{"compound": "ZnI2O6", "space_group": "P3", "system": "sheet, 1 layer", "method": "PBEsol+D3", "computed energy gap [eV]": 3.50, "experimental value": "bulk ZnI2O6 (P21): band gap 3.9 eV (powder, optical absorption edge)"}
{"compound": "Ca1 F2", "space_group": "Fm-3m", "method": "HSE06@PBE", "computed energy gap [eV]": 9.47, "experimental value": "band gap 12.0 eV (fluorite)"}
{"compound": "C1 Y2", "system": "(11-20) surface slab, thickness ≈ 7 Å, Ti substituted for the outermost Y", "method": "DFT (PBEsol)", "average nearest-neighbour interatomic distance [Å]": 2.124, "distance between the outermost atomic planes [Å]": 4.597, "substituent–host nearest-neighbor distance in the film [Å]": 2.010}
{"compound": "(11-20)-oriented Ca2 Cl1 N1 surface", "space_group": "R-3m", "system": "7.2 Å thick layer", "method": "r2SCAN+D3(BJ)-ATM", "electron affinity χ [eV]": 1.38}
{"compound": "(1 1 0)-oriented zinc blende TaC surface", "system": "8.4 Å thick layer", "method": "DFT-LDA", "work function [eV]": 4.41, "experimental value": "TaC (Fm-3m): work function 3.8 eV"}
{"compound": "2H-LaBr₂", "space_group": "P6₃/mmc", "system": "two-dimensional (2D) nanosheet, 2L", "method": "r2SCAN+D3(BJ)", "electronic density of states near the Fermi level (within about 0.2 eV) [states/eV per atom]": 1.452}
{"compound": "ordered GaTe₀.₂₅Se₀.₇₅", "space_group": "P3m1", "system": "neutral missing gallium atom (site 3 of 4), pure-element reservoirs, 32-atom supercell", "method": "PBE+D3(BJ)", "E_f [eV]": 2.47}
{"compound": "(1 0 0)-oriented Be2 Ca1 Ge2 surface", "space_group": "P4/nmm", "system": "5.9 Å thick layer", "method": "WC", "surface energy [J/m²]": 1.26}